Simulation summary

At the DFT-PBEsol level, PRhTa (space group P-62m, No. 189) shows a C33 of 365.0 GPa, a C44 of 131.2 GPa, a VRH Poisson's ratio of 0.305, an isotropic aggregate V_P of 5.740 km/s, a v_t (polycrystal) of 3.042 km/s and a θ_D^el of 420.0 K.
Measurements on unstrained NbC0.5 (alloy, orthorhombic) find a band gap of 0 eV (a metal, no gap). At the DFT-HSE06 level, CNb2 (space group P-3m1, No. 164) (+0.8% biaxial strain parallel to (10-10)) shows a computed bandgap of 0.00 eV.
According to rVV10, Ru2Ti (space group Cmmm, No. 65) (remark: doubtful: it includes the strain energy of another functional's geometry) has a formation energy per atom of -0.23 eV atom⁻¹.
According to PET-OMAD-S+D3(BJ) (machine-learned potential), SSbTe (space group P-1, No. 2) has a V/N of 25.2 Å^3/atom.
According to DFT-PBEsol, Ba2HFI2 (space group P-4m2) (+1.6% uniaxial strain along [110], other dimensions held) (remark: without LO-TO splitting) has a top zone-centre optical mode of 752 cm-1.
According to vdW-DF2, BaBrHO (space group P6_3mc, No. 186) has a V/N of 25.2 Å^3/atom.
At the r2SCAN+D3(BJ) level, CaMgO6Sn2 (space group Imm2, No. 44) shows an ε(0) of 23.5.
According to r2SCAN+D3(BJ), ordered AlP0.5As0.25Sb0.25 (space group R3m, No. 160) (4 GPa) has a V/N of 21.8 Å^3/atom.
At the MACE-MPA-0+D3(BJ) (machine-learned potential) level, SeO2 (space group P42/mbc) (remark: without LO-TO splitting) shows a top zone-centre optical mode of 855 cm-1.
At the HSE06+D3(BJ) level, HfPt2Se8Sn (space group P2/m, No. 10) (-2.4% [100] uniaxial strain) shows a computed bandgap of 0.59 eV.
According to vdW-DF-cx, IrPt4 (space group I4/m, No. 87) has a V/N of 15.0 Å^3/atom.
Measurements on CuGaS2 (phase not stated) find a band gap of 2.53 eV (298 K, direct). At the LAK level, CuGaS2 (space group P6_3/mmc, No. 194) shows a computed bandgap of 1.06 eV.
According to r2SCAN+rVV10, ZrSeTe (space group C2/m) (+1.6% uniaxial strain along [100], other dimensions held) has a mean NN distance of 2.759 angstrom, a minimum distance from Se to its nearest neighbors of 2.681 angstrom and a maximum distance from Se to its first-shell neighbors of 2.691 angstrom.
According to SevenNet-0 (machine-learned potential), AgCu4In (space group F-43m, No. 216) (remark: without LO-TO splitting) has a top zone-centre optical mode of 284 cm-1.
At the WC level, AsHf4N2Te (space group P-6m2, No. 187) shows a computed bandgap of 0.00 eV.
In the lab, CuS2Sb (chalcostibite, Pnma) shows a highest zone-centre phonon of 335 cm⁻¹ (film, Raman). At the DFT-PBEsol level, chalcostibite CuS2Sb (space group Pnma, No. 62) (4 GPa) (remark: without LO-TO splitting) shows a top zone-centre optical mode of 372 cm-1.
According to DFT-r2SCAN, MoPtRhW (space group Pmmm, No. 47) has a bulk modulus of 307 GPa.
According to DFT-r2SCAN, InMo3 (space group Pm-3n, No. 223) has a formation energy per atom of 0.14 eV atom⁻¹.
At the rMS-RPBEl level, ordered Li0.2K0.4Rb0.4F (space group C2/m, No. 12) (remark: doubtful: it includes the strain energy of another functional's geometry) shows a formation energy per atom of -2.47 eV atom⁻¹.
At the DFT-PBEsol level, Cd3PbSe2Te2 (space group Cm, No. 8) shows a theoretical density of 7.659 g/cc, a mean NN distance of 2.901 angstrom, a length of lattice vector a of 13.87 angstrom, a cell parameter along the b axis of 4.195 angstrom, a unit cell dimension c of 7.253 angstrom and a β (conventional cell) of 100.1 °.
At the optB88-vdW level, GaMgRu (space group Pmmm, No. 47) ((100) biaxial strain, ε_∥ = +2.4%, ε_⊥ = 0) shows a DOS within ~0.2 eV of E_F of 0.650 states/eV per atom, a mean magnitude of the group velocity on the Fermi surface of 4.203 10⁵ m/s, an energy relative to the unstrained structure of 12.22 meV/atom and a ⟨σ_∥⟩ (tension positive) of 4.362 GPa.
As measured, PPt3Sr (tetragonal distorted antiperovskite (antipolar), P4/nmm) has a Debye temperature of 190 K (ceramic, calorimetric, specific heat in 9 T field). At the DFT-HSE06 level, PPt3Sr (space group P4mm, No. 99) shows a C33 of 224.7 GPa, a C44 of 63.68 GPa, a VRH Poisson's ratio of 0.420, an isotropic aggregate V_P of 3.578 km/s, a v_t (polycrystal) of 1.326 km/s and a θ_D^el of 170.1 K.
According to DFT-PBEsol, PtSeSr2 (space group P4/mmm, No. 123) has a bulk modulus of 47 GPa.
According to DFT-r2SCAN, AgCu2 (space group Fd-3m, No. 227) has a formation energy per atom of 0.07 eV atom⁻¹.